Ce4CO3 (R-3m); r2SCAN meta-GGA; (ρλ)_max (worst transport axis) 24.3 ×10⁻¹⁶ Ω m²
Sr3Ga2Sb4 (C2/c); r2SCAN+rVV10; C11 72.2 GPa; C12 19.3 GPa; C13 25.3 GPa; C22 90.5 GPa; C23 21.2 GPa; C33 60.3 GPa
CeMg2Si2-type BaPd2As2; r2SCAN meta-GGA; interband ε_2 averaged over 800–2500 nm 15
Ca5Y3Mn3Ti5O24 (P1); HSE06 hybrid DFT; computed band-gap energy 1.84 eV
CaSnO3 (calcium tin oxide) (R-3c); r2SCAN meta-GGA; ab-plane effective electron mass 0.44 m0; electron m* (∥ c) 0.35 m0
W-Ni-Ir compound WNiIr2 (Pmmm); r2SCAN meta-GGA; plasma frequency ω_p 5.50 eV; Fermi velocity v_F (rms) 4.30 ×10⁵ m/s; resistivity–mean free path product (ρλ) 7.70 ×10⁻¹⁶ Ω m²; lowest free-carrier plasma energy 4.07 eV; maximum plasma energy ħω_p 7.09 eV; ρ_0λ along the best axis 4.82 ×10⁻¹⁶ Ω m²
Ti6Sb2P (P-62m); r2SCAN meta-GGA; abs. cross section per particle volume (small sphere in water, 400–700 nm) 17 μm²/μm³; abs. cross section per particle volume (small sphere in water, 700–1350 nm) 3.7 μm²/μm³
Sr10Mg5WMo4O30 (P-1); r2SCAN shifted to the HSE06 gap; direct absorption edge (α = 1 μm⁻¹) 3.84 eV; computed absorption onset energy minus bandgap 0.25 eV; direct absorption edge (α = 10 μm⁻¹) 4.20 eV; direct-transition absorption coefficient α(589 nm) 0.00 per μm; ideal solar conversion efficiency of a 0.5 micron thick PV cell without phonon-assisted absorption 0.3 %
RaLaZnRuO6 (Cm); r2SCAN meta-GGA; highest spin moment in any atom-centred sphere 1.51 Bohr magnetons
Rb3Cu2HgF9 (rubidium copper mercury fluoride) (P-3m1); r2SCAN meta-GGA; absolute local spin moment on Cu including SOC 0.76 Bohr magnetons; net spin moment with SOC 1.99 μB per formula unit
Zr-Rh-Ga compound Zr6RhGa2 (P-62m); r2SCAN meta-GGA; unscreened free-electron (Drude) plasma energy 3.84 eV; minimum unscreened plasma energy over polarizations 2.54 eV; lowest plasmon excitation energy 15.96 eV; total solar absorptance of an opaque surface 42 %; light transmittance τ_v of a 10 nm layer 21 %; bandwidth of hyperbolic dispersion 0.00 eV
Eu-Hg-Sn compound EuHgSn (P6_3mc); r2SCAN meta-GGA; Eu 5d orbital occupancy per atom 1.8; occupied Eu 5d band center relative to the Fermi level -3.28 eV; Eu 4f orbital occupancy per atom 6.9; occupied Eu 4f band center relative to the Fermi level -0.46 eV; Hg 5d orbital occupancy per atom 9.9; occupied Hg 5d band center relative to the Fermi level -8.02 eV
NaEuFeH6 (sodium europium iron hydride) (F-43m); r2SCAN meta-GGA; magnitude of C_Q(Eu) 107 MHz; highest Eu NQR frequency 32.0 MHz; electric field gradient V_zz at Fe 8.62 ×10²¹ V/m²; (V_xx − V_yy)/V_zz at the Fe site 0.00; electric field gradient V_zz at H 0.85 ×10²¹ V/m²; (V_xx − V_yy)/V_zz at the H site 0.22
InVF6 (indium vanadium fluoride) (R-3); r2SCAN+U; mean atoms-in-molecules (AIM) charge on In 2.25 e; mean atoms-in-molecules (AIM) charge on V 2.16 e; mean atoms-in-molecules (AIM) charge on F -0.74 e
C6H12N2S2 (P2_1/c); r2SCAN+rVV10 shifted to the HSE06 gap; direct absorption edge (α = 1 μm⁻¹) 5.40 eV; computed absorption onset energy minus bandgap 0.22 eV; direct absorption edge (α = 10 μm⁻¹) 5.79 eV; direct-transition absorption coefficient α(589 nm) 0.00 per μm; ideal solar conversion efficiency of a 0.5 micron thick PV cell without phonon-assisted absorption 0.0 %
Tl3UF7 (thallium uranium fluoride) (Cm); r2SCAN+U shifted to the HSE06 gap; direct absorption edge (α = 1 μm⁻¹) 4.48 eV; computed absorption onset energy minus bandgap 1.21 eV; direct absorption edge (α = 10 μm⁻¹) 6.00 eV; direct-transition absorption coefficient α(589 nm) 0.00 per μm; ideal solar conversion efficiency of a 0.5 micron thick PV cell without phonon-assisted absorption 0.3 %
GaPO4 (I-4); r2SCAN meta-GGA; average volume per atom 14.9 Å^3/atom; vs experimental value: GaPO4 (P3121): volume = 12.74 Å³/atom (293 K, diffraction)
Mg-Ag-Au compound Mg2AgAu9 (P4/mmm); r2SCAN meta-GGA; CIE L* 85; color coordinate a* 10; b* value 15; C* (CIELAB color) 18
La6GeSe5 (C2/m); r2SCAN+rVV10; imaginary dielectric function ε_2 (interband only) at 3 eV 4.6; imaginary dielectric function ε_2 (interband only) at 5 eV 7.6
V4O3F9 (C2); HSE06 hybrid DFT; computed band-gap energy 2.00 eV
Zr2IrGe (zirconium iridium germanide) (P2_1/m); r2SCAN meta-GGA; imaginary dielectric function ε_2 (interband only) at 3 eV 13; imaginary dielectric function ε_2 (interband only) at 5 eV 12
Mg14ZnCoO16 (magnesium zinc cobalt oxide) (P4/mmm); r2SCAN+U; m*_DOS (electrons) 22 m0; effective density of states in the conduction band at 300 K 2.5e+21 cm⁻³; separation between the lowest conduction band and the next one of the same spin 0.75 eV; valence-band hole effective mass 13 m0; valence-band density-of-states effective mass 11 m0; effective valence band density of states (300 K) 9.4e+20 cm⁻³
YZn2Si2 (yttrium zinc silicide) (I4/mmm); r2SCAN meta-GGA; average atomic basin volume of yttrium from Bader analysis 16.0 Å3; average atomic basin volume of zinc from Bader analysis 14.7 Å3; average atomic basin volume of silicon from Bader analysis 20.6 Å3
C4H14N2O6S2Zn (C2/c); r2SCAN+rVV10; bulk modulus B 24 GPa
CsPdSe (C2/m); r2SCAN+rVV10; abs. cross section per particle volume (small sphere in water, 400–700 nm) 11 μm²/μm³; abs. cross section per particle volume (small sphere in water, 700–1350 nm) 9.5 μm²/μm³
BaAg2CuF8 (barium silver copper fluoride) (I-4); r2SCAN meta-GGA; bulk modulus B 62 GPa
Ag-Au-Bi compound AgAu2Bi (P4/mmm); r2SCAN meta-GGA; imaginary dielectric function ε_2 (interband only) at 3 eV 16; imaginary dielectric function ε_2 (interband only) at 5 eV 5.3
KCuCoSe3 (potassium copper cobalt selenide) (P2_1/m); r2SCAN meta-GGA; mean atoms-in-molecules (AIM) charge on K 0.81 e; mean atoms-in-molecules (AIM) charge on Cu 0.40 e; mean atoms-in-molecules (AIM) charge on Co 0.62 e; mean atoms-in-molecules (AIM) charge on Se -0.61 e
RbDyS2 (R-3m); r2SCAN+rVV10; average atomic basin volume of rubidium from Bader analysis 27.0 Å3; average atomic basin volume of dysprosium from Bader analysis 15.8 Å3; average atomic basin volume of sulfur from Bader analysis 32.3 Å3
LaRuAsF (P4/nmm); r2SCAN meta-GGA; nearest-neighbour Ru–As distance 2.44 Å; nearest-neighbour La–F distance 2.60 Å
Ba-Ca-Au compound BaCaAu2 (P4/mmm); r2SCAN meta-GGA; magnitude of C_Q(Ca) 2.57 MHz; highest Ca NQR frequency 0.550 MHz
Ce-Sn compound Ce3Sn5 (Cmcm); r2SCAN meta-GGA; J_s 0.18 T; Fermi-level spin polarization 29 %